* LaIr3Si2 (P6/mmm): DFT-PBEsol electronic density of states near the Fermi level (within about 0.2 eV) 0.250 states/eV per atom
* MnNbC2 (Amm2): DFT-r2SCAN electronic density of states near the Fermi level (within about 0.2 eV) 0.577 states/eV per atom, mean magnitude of the group velocity on the Fermi surface 3.758 10⁵ m/s, spin polarization near EF -18.91 %, highest spin magnetic moment among all atomic sites 2.768 Bohr magnetons
* LuAu2 (I4/mmm): DFT-r2SCAN electronic density of states near the Fermi level (within about 0.2 eV) 0.307 states/eV per atom, mean magnitude of the group velocity on the Fermi surface 7.551 10⁵ m/s
* PbSnBi2 (R3m): PBE+D3 electronic density of states near the Fermi level (within about 0.2 eV) 0.333 states/eV per atom, mean magnitude of the group velocity on the Fermi surface 3.439 10⁵ m/s
* rock-salt zirconium nitride (Fm-3m): PBEsol+SOC electronic density of states near the Fermi level (within about 0.2 eV) 0.322 states/eV per atom, mean magnitude of the group velocity on the Fermi surface 10.45 10⁵ m/s
* NbRu2 (P6422), at 4.5 GPa: DFT-PBE electronic density of states near the Fermi level (within about 0.2 eV) 1.226 states/eV per atom
* CeLaTa2S2 (P4mm): DFT (LDA) electronic density of states near the Fermi level (within about 0.2 eV) 1.305 states/eV per atom
* YNbAs2Cl2 (P-6m2), on the lattice of BiNbAs2Cl2: PBE+D3(BJ) electronic density of states near the Fermi level (within about 0.2 eV) 0.739 states/eV per atom
* iron(II) oxide (FeO) (Fm-3m), +1.5% uniaxial strain along [111]: DFT-r2SCAN electronic density of states near the Fermi level (within about 0.2 eV) 0.592 states/eV per atom, mean magnitude of the group velocity on the Fermi surface 3.234 10⁵ m/s, spin polarization near EF -99.96 %, highest spin magnetic moment among all atomic sites 3.676 Bohr magnetons [experimental value: FeO (Fm-3m): ordered moment = 4.03 μB (for Fe, for the composition Fe₀.₉₉O, at 8 K, by neutron diffraction, on a powder)]
* Ni2Pd (P-6m2): DFT-PBEsol electronic density of states near the Fermi level (within about 0.2 eV) 1.980 states/eV per atom, spin polarization near EF -79.92 %, highest spin magnetic moment among all atomic sites 0.768 Bohr magnetons
* Hf3TiN4 (Pm-3m), +2.4% uniaxial strain along [111], other dimensions held: DFT-PBEsol electronic density of states near the Fermi level (within about 0.2 eV) 0.373 states/eV per atom, ΔE vs. the undeformed cell 8.582 meV/atom, stress along the uniaxial loading direction (positive for tension) 10.70 GPa
* Sb2Ga3N3As2 (R3m): rev-vdW-DF2 electronic density of states near the Fermi level (within about 0.2 eV) 0.199 states/eV per atom
* Hf2NbTi2C5 (Imm2), -1% biaxial strain in the (001) plane: DFT-PBEsol electronic density of states near the Fermi level (within about 0.2 eV) 0.219 states/eV per atom, ΔE vs. the undeformed cell 4.346 meV/atom, mean biaxial stress (tension positive) -6.264 GPa
* Sr2NbZrO6 (P4/mmm), at 5 GPa: DFT-PBEsol electronic density of states near the Fermi level (within about 0.2 eV) 0.201 states/eV per atom
* ordered PbSi0.5Ge1.5 (Cm), +3.6% uniaxial strain along [001]: DFT (LDA) electronic density of states near the Fermi level (within about 0.2 eV) 0.078 states/eV per atom, ΔE vs. the undeformed cell 7.166 meV/atom, stress along the uniaxial loading direction (positive for tension) 2.451 GPa
* CrMnSeTe (P3m1), on the lattice of CrFeSeTe: DFT-r2SCAN electronic density of states near the Fermi level (within about 0.2 eV) 0.357 states/eV per atom, mean magnitude of the group velocity on the Fermi surface 3.365 10⁵ m/s, spin polarization near EF 2.35 %, highest spin magnetic moment among all atomic sites 3.756 Bohr magnetons
* PdNi5Sn2 (Pmm2): rSCAN electronic density of states near the Fermi level (within about 0.2 eV) 0.612 states/eV per atom
* lanthanum disilicide (LaSi2) (P6/mmm), on the lattice of LaGa2: PW91 electronic density of states near the Fermi level (within about 0.2 eV) 0.748 states/eV per atom, mean magnitude of the group velocity on the Fermi surface 5.542 10⁵ m/s
* HfTa2ZrSi4 (Pmm2), +3% biaxial strain in the (001) plane: DFT-r2SCAN electronic density of states near the Fermi level (within about 0.2 eV) 0.353 states/eV per atom, ΔE vs. the undeformed cell 19.98 meV/atom, mean biaxial stress (tension positive) 6.382 GPa
* RuCo2Cu (Cm): DFT-r2SCAN electronic density of states near the Fermi level (within about 0.2 eV) 0.773 states/eV per atom, mean magnitude of the group velocity on the Fermi surface 3.207 10⁵ m/s, spin polarization near EF -25.08 %, highest spin magnetic moment among all atomic sites 1.958 Bohr magnetons
* LaNiO3 (Pm-3m), at 2 GPa: LDA+U electronic density of states near the Fermi level (within about 0.2 eV) 0.232 states/eV per atom
* beta-brass (CuZn): rSCAN electronic density of states near the Fermi level (within about 0.2 eV) 0.236 states/eV per atom, mean magnitude of the group velocity on the Fermi surface 14.08 10⁵ m/s
* CuPt (P-6m2): DFT-PBEsol (remark: doubtful) electronic density of states near the Fermi level (within about 0.2 eV) 0.422 states/eV per atom
* PtFeCo3Ni3 (P4mm): DFT-PBEsol electronic density of states near the Fermi level (within about 0.2 eV) 1.160 states/eV per atom, spin polarization near EF -66.04 %, highest spin magnetic moment among all atomic sites 2.727 Bohr magnetons